Simulation summary

* FePd3B2 (space group Fmm2, orthorhombic): DFT (LDA) (remark: not the ground state; doubtful: it includes the strain energy of another functional's geometry) E_form -0.1 eV per atom
* Sr2SO (space group P4/mmm, tetragonal): DFT (r2SCAN) E_form -2.5 eV per atom
* La2Sb (space group I4/mmm): DFT (PBE) E_form -0.9 eV per atom; vs expt.: formation enthalpy -293.8 kJ/mol (300 K, direct-reaction isoperibol calorimetry)
* Hg2Zn2S3Se (space group P3m1, trigonal): PET-OMat-S (machine-learned potential) E_form -0.4 eV per atom
* InSbSeTe2 (space group R3m, rhombohedral): PET-MAD-S 1.6+D3(BJ) (machine-learned potential) E_form -0.3 eV per atom
* α-WC: DFT (PBE) E_form -0.2 eV per atom; vs expt.: formation enthalpy -41 kJ/mol (298 K)
* ZrSi5C2Ge4 (space group Cm, monoclinic): DFT (PBEsol) (remark: doubtful: it includes the strain energy of another functional's geometry) E_form 0.1 eV per atom
* CoRuSn4 (space group P4/mmm): DFT (PBEsol) E_form -0.1 eV per atom
* PbZn4Se5 (space group R3m, rhombohedral): LAK (remark: doubtful: it includes the strain energy of another functional's geometry) E_form -0.8 eV per atom
* TiV2NbSe8 (space group Cmm2): BLYP (remark: doubtful: it includes the strain energy of another functional's geometry) E_form -0.7 eV per atom
* Co2NiSi6 (space group Cmcm, orthorhombic): DFT (PBE) (remark: doubtful: it includes the strain energy of another functional's geometry) E_form -0.4 eV per atom
* Fe4As (space group P-43m, cubic): DFT (PBE) E_form 0.8 eV per atom
* GaScN2 (space group Cm): DFT (r2SCAN) (remark: doubtful: it includes the strain energy of another functional's geometry) E_form -1.2 eV per atom
* Li8CoS6 (space group P63cm, hexagonal): DFT (PBE) E_form -1.0 eV per atom
* ScAlO3 (space group I4/mcm, tetragonal): DFT (r2SCAN) (remark: doubtful: it includes the strain energy of another functional's geometry) E_form -3.4 eV per atom
* Cu2GaAlTe4 (space group I-4, tetragonal): PET-MAD-S 1.6 (machine-learned potential) E_form -0.4 eV per atom